Computed values

Ba<sub>3</sub>SrIn<sub>4</sub>P<sub>4</sub> (I4mm, tetragonal) was studied in DFT (r2SCAN), where its bulk modulus equals 34 GPa.
Within DFT-PBEsol, scheelite SrWO4 (I41/a) is found to have a bulk modulus of 72 GPa. Experiment gives it a bulk modulus of 63 GPa (scheelite, powder, ADXRD in diamond-anvil cell).
Within MACE-MPA-0 (machine-learned potential), La<sub>3</sub>AlO (Pm-3m, cubic) is found to have a bulk modulus of 69 GPa.
Within PET-OMat-S (machine-learned potential), Zr<sub>3</sub>TiCd<sub>2</sub>Au<sub>2</sub> (P2<sub>1</sub>/m, monoclinic) is found to have a bulk modulus of 98 GPa.
Ca4Pt2Pd (R-3m) was studied in hybrid DFT (HSE06), where its bulk modulus equals 52 GPa.
Cs<sub>2</sub>TlSb (Imm2, orthorhombic) was studied in DFT-PBEsol, where its bulk modulus equals 13 GPa.
CoSeBr (Pmmn, orthorhombic) was studied in rVV10, where its bulk modulus equals 37 GPa.
Within DFT-PBEsol, Y<sub>4</sub>InSnC<sub>2</sub> (P-6m2, hexagonal) is found to have a bulk modulus of 77 GPa.